O3 Sb1 Ta1 (P-1); a Pourbaix diagram (r2SCAN+D4, with tabulated energies of ions and oxides); highest atomic fraction in aqueous or gaseous species (excluding O and H atoms) at pH 1 over the potential range −0.7 to 0.7 V: 50 %; Pilling–Bedworth ratio for the O-containing solids formed at the material's least stable point from −0.7 to 0.7 V at pH 1: 0.0; highest energy above the Pourbaix hull at pH 1 for potentials from −0.7 to 0.7 V: 0.53 eV atom⁻¹
stibnite Sb2S3 (Pnma); a Pourbaix diagram (r2SCAN+D4, with tabulated energies of ions and oxides); highest atomic fraction in aqueous or gaseous species (excluding O and H atoms) at pH 1 over the potential range −0.7 to 0.7 V: 100 %; Pilling–Bedworth ratio for the O-containing solids formed at the material's least stable point from −0.7 to 0.7 V at pH 1: 0.6; highest energy above the Pourbaix hull at pH 1 for potentials from −0.7 to 0.7 V: 2.12 eV atom⁻¹
HgCd3Te4 (P-43m); a Pourbaix diagram (r2SCAN+rVV10, with tabulated energies of ions and oxides); highest atomic fraction in aqueous or gaseous species (excluding O and H atoms) at pH 1 over the potential range −0.7 to 0.7 V: 100 %; Pilling–Bedworth ratio for the O-containing solids formed at the material's least stable point from −0.7 to 0.7 V at pH 1: 0.0; highest energy above the Pourbaix hull at pH 1 for potentials from −0.7 to 0.7 V: 0.92 eV atom⁻¹
K1 O3 Pd1 Pr1 (C2/m); a Pourbaix diagram (r2SCAN, with tabulated energies of ions and oxides); highest atomic fraction in aqueous or gaseous species (excluding O and H atoms) at pH 1 over the potential range −0.7 to 0.7 V: 67 %; Pilling–Bedworth ratio for the O-containing solids formed at the material's least stable point from −0.7 to 0.7 V at pH 1: 0.0; highest energy above the Pourbaix hull at pH 1 for potentials from −0.7 to 0.7 V: 1.15 eV atom⁻¹
delafossite CuAlO₂ (R-3m); a Pourbaix diagram (r2SCAN, with tabulated energies of ions and oxides); highest atomic fraction in aqueous or gaseous species (excluding O and H atoms) at pH 1 over the potential range −0.7 to 0.7 V: 100 %; Pilling–Bedworth ratio for the O-containing solids formed at the material's least stable point from −0.7 to 0.7 V at pH 1: 0.0; highest energy above the Pourbaix hull at pH 1 for potentials from −0.7 to 0.7 V: 0.43 eV atom⁻¹
Hg2GeSe4 (I-4); a Pourbaix diagram (r2SCAN+rVV10, with tabulated energies of ions and oxides); highest atomic fraction in aqueous or gaseous species (excluding O and H atoms) at pH 1 over the potential range −0.7 to 0.7 V: 71 %; Pilling–Bedworth ratio for the O-containing solids formed at the material's least stable point from −0.7 to 0.7 V at pH 1: 0.0; highest energy above the Pourbaix hull at pH 1 for potentials from −0.7 to 0.7 V: 0.85 eV atom⁻¹
O3 Ta1 Tl1 (R3m); a Pourbaix diagram (r2SCAN, with tabulated energies of ions and oxides); highest atomic fraction in aqueous or gaseous species (excluding O and H atoms) at pH 1 over the potential range −0.7 to 0.7 V: 50 %; Pilling–Bedworth ratio for the O-containing solids formed at the material's least stable point from −0.7 to 0.7 V at pH 1: 0.0; highest energy above the Pourbaix hull at pH 1 for potentials from −0.7 to 0.7 V: 0.31 eV atom⁻¹
O5 Pd1 Th2 (C2/m); a Pourbaix diagram (r2SCAN, with tabulated energies of ions and oxides); highest atomic fraction in aqueous or gaseous species (excluding O and H atoms) at pH 1 over the potential range −0.7 to 0.7 V: 67 %; Pilling–Bedworth ratio for the O-containing solids formed at the material's least stable point from −0.7 to 0.7 V at pH 1: 0.0; highest energy above the Pourbaix hull at pH 1 for potentials from −0.7 to 0.7 V: 0.53 eV atom⁻¹